Computed values

compound & symmetry & case & functional & result & observed \\
\hline
CaIr$_{2}$SiP & I4mm, No. 107 & - & DFT (r2SCAN) & density of states within about 0.2 eV of the Fermi energy 0.279 states/eV per atom; Drude ħω_p (rms average over x, y and z) 3.976 eV; ab-plane unscreened plasma frequency 3.735 eV; ω$_{p}$ ∥ c 4.419 eV; orientation-averaged ρλ product 19.68 10⁻¹⁶ Ω m²; ρλ perpendicular to the c-axis 21.54 10⁻¹⁶ Ω m² & - \\
ScCd$_{2}$ & P6/mmm, No. 191 & - & LDA+SOC & density of states within about 0.2 eV of the Fermi energy 0.782 states/eV per atom; Fermi velocity averaged over the Fermi surface 4.658 10⁵ m/s & - \\
InAlSb$_{2}$ & P3m1, No. 156 & -2.25% (0001) biaxial strain, out-of-plane dimension fixed & r²SCAN+rVV10 & strain-induced change in total energy 13.37 meV/atom; ⟨σ$_{∥}$⟩ (tension positive) -3.099 GPa & - \\
defect chalcopyrite MnGa$_{2}$Se$_{4}$ & - & -3.6% (001) biaxial strain & DFT-LDA & magnetic moment 0.71 Bohr magnetons per atom & - \\
Sn3TeS3Se2 & P3m1 & - & rVV10 & atomic volume 26.3 Å³/atom & - \\
hexagonal LiO & - & +1.6% (0001) biaxial strain, out-of-plane dimension fixed & DFT (PBEsol) & computed direct band gap 2.165 eV & unstrained LiO (P63/mmc): optical gap 3.0 eV (powder, 295 K, UV/Vis diffuse reflectance) \\
HgInI & F-43m, No. 216 & - & hybrid DFT (HSE06) & unit-cell edge length a 7.968 Å; crystal density 5.807 g/cm³; average nearest-neighbor distance 3.450 Å & - \\
Zn$_{3}$Cu & P6$_{3}$/mmc, No. 194 & - & PET-MAD-S 1.6 (machine-learned potential) & E$_{form}$ -0.10 eV/atom & Zn3Cu (phase not stated): formation enthalpy -33.5 kJ/mol (298 K) \\